[PBEsol] ScIn3O6 (R32, rhombohedral): E_form = -2.14 eV/atom
[r2SCAN] hcp Re (P63/mmc): mean density of states in a window of roughly ±0.2 eV centred on E_F = 0.761 states/eV per atom
[rigid-ion Morse (force field)] Li2GeO3 (Cmc2_1, orthorhombic), (100)-oriented surface, film 14.5 angstroms in thickness: surface formation energy = 0.73 J m⁻²
[LDA] ordered InSe0.5S0.5 (P-6m2, hexagonal), As atom occupying a Se lattice site, site fraction 1/8 (remark: doubtful: the moment doesn't fit the electron count, so bands are partly filled on this k-mesh): computed highest occupied to lowest unoccupied eigenvalue gap = 0.000 eV
[MACE-MPA-0 (machine-learned potential)] L12 AgAu3 (Pm-3m, cubic): isotropic aggregate V_S = 1.207 km/s, Debye temperature from elastic constants = 155.3 K
[PBEsol+D3(BJ)] ordered CsCl0.5Br0.5 (R-3m, rhombohedral), S atom occupying a Br lattice site, site fraction 1/7 (remark: doubtful: it includes the strain energy of another functional's geometry): substitution energy = 3.34 eV
[PBE+D3(BJ)] orthorhombic Cd2SnO4, (010)-oriented surface, film 14.9 angstroms in thickness: conduction band minimum below the vacuum level = 5.25 eV
[PBE+D3(BJ)] beta-SbO2 (C2/c, monoclinic): computed band gap E_g = 2.24 eV [experiment: SbO2 (Pna21): band gap 3.26 eV (powder, UV-vis absorption at room temperature)]
[PBEsol] alpha-MoB2: mean density of states in a window of roughly ±0.4 eV centred on E_F = 0.482 states/eV per atom, polarization-averaged intraband plasma energy = 8.283 eV, in-plane Drude plasma frequency = 7.920 eV, unscreened plasma frequency along c = 8.965 eV, ⟨ρλ⟩ (orientational average) = 5.178 10⁻¹⁶ Ω m², ab-plane ρ × λ = 5.555 10⁻¹⁶ Ω m²
[LDA] InTe (P6_3/mmc, hexagonal), 2D form, 1 monolayer: E_form = -0.23 eV/atom
[PBE] La2NiZnSb4 (P-4m2, tetragonal), neutral Zn-on-Sb antisite defect (site 2 of 3), 32-atom simulation cell: average displacement of first-nearest-neighbor atoms away from the defect site = -0.003 Å, largest atomic shift in the host crystal = 0.130 Å
[LDA] TaWN2 (Imm2, orthorhombic), neutral W vacancy, 32-atom simulation cell: mean density of states in a window of roughly ±0.4 eV centred on E_F = 0.235 states/eV per atom
[PBE] ordered W0.75Mo0.25O3 (P4, tetragonal): computed largest energy gap near the Fermi level = 0.671 eV, computed highest occupied to lowest unoccupied eigenvalue gap = 0.671 eV
[LDA] Cd2Zn2TeSe3 (R3m): direction-averaged hole mass m_h (harmonic mean) = 0.177 m₀
[r2SCAN] ordered Si1.5Ge0.5C (P2_1, monoclinic), As atom occupying a Ge lattice site, site fraction 1/4: mean density of states in a window of roughly ±0.4 eV centred on E_F = 0.169 states/eV per atom
[PBEsol+D3(BJ)] Sb4TeS5, sheet (remark: doubtful: it includes the strain energy of another functional's geometry): alloy formation energy referenced to the corresponding Sb2Te3 and Sb2S3 sheets = 23.03 meV per atom
[PBEsol] ordered Ta0.25Nb0.75N (P-6m2, hexagonal), neutral Nb vacancy (site 2 of 2), 32-atom simulation cell: mean density of states in a window of roughly ±0.4 eV centred on E_F = 0.285 states/eV per atom
[LDA] Bi3SbS2TeSe3 (Cm), sheet, 2 layers (remark: doubtful): conduction band minimum below the vacuum level = 5.83 eV
[r2SCAN] RuIrO4 (P-42_1m, tetragonal), (100)-oriented surface, film 8.9 angstroms in thickness: surface formation energy = 2.13 J m⁻²
[MACE-MPA-0 (machine-learned potential)] Sn3Si2GeO12 (P1): bulk elastic modulus = 24 GPa
[MACE-MPA-0 (machine-learned potential)] Ta3Ni2Si (Fd-3m, cubic), neutral Ta-on-Ni antisite defect, relative to the pure elements, supercell of 24 atoms: formation energy E_f = 1.34 eV
[PBEsol] Sb4AsTe4Br, sheet: unit-cell parameter a = 4.169 Å, unit cell dimension b = 7.206 Å, distance between the outermost atomic planes = 7.472 Å
[PBE] PdSe2 (Pa-3): unit-cell parameter a = 6.270 Å
[r2SCAN] ordered Sn0.75Si0.25O2 (Cmmm, orthorhombic): computed largest energy gap near the Fermi level = 1.995 eV, computed highest occupied to lowest unoccupied eigenvalue gap = 1.995 eV
[r²SCAN+D3(BJ)] willemite-II Si3N4, Bi atom occupying a Si lattice site, site fraction 1/12 (remark: doubtful: it includes the strain energy of another functional's geometry): substitution energy = 7.34 eV
[r2SCAN] Sn3Se2S4, Ga substituting for Sn (site 1 of 2) in a sheet, 1 in 12: WF = 6.80 eV
[PBEsol+D3(BJ)] α-cristobalite SiO2, neutral Si vacancy, 24-atom cell, O-rich growth conditions (remark: doubtful: it includes the strain energy of another functional's geometry): formation energy E_f = 7.19 eV
[PBE] LiScS2 (P3m1, trigonal), Cl atom occupying a S lattice site (site 6 of 6), site fraction 1/18 (remark: doubtful: the moment doesn't fit the electron count, so bands are partly filled on this k-mesh): computed largest energy gap near the Fermi level = 1.611 eV, computed highest occupied to lowest unoccupied eigenvalue gap = 0.000 eV
[LDA] BaSrZrSnO6 (Pmmm): computed band gap E_g = 3.87 eV
[PBE+D3(BJ)] ordered SnMoS3.5Se0.5 (Pm, monoclinic), neutral Sn vacancy (next to 6 S), relative to the pure elements, supercell of 24 atoms: formation energy E_f = 1.75 eV
[SevenNet-0 (machine-learned potential)] PdNi4 (C2/m): Hill shear modulus = 59.17 GPa, E_Hill = 162.7 GPa, Poisson's ratio ν_H in the Hill approximation = 0.374, isotropic aggregate V_P = 5.535 km/s, isotropic aggregate V_S = 2.481 km/s, Debye temperature from elastic constants = 366.1 K
[HSE06@PBE] LiI (Fm-3m, cubic): computed minimum direct band gap = 5.428 eV [experiment: band gap 6.4 eV]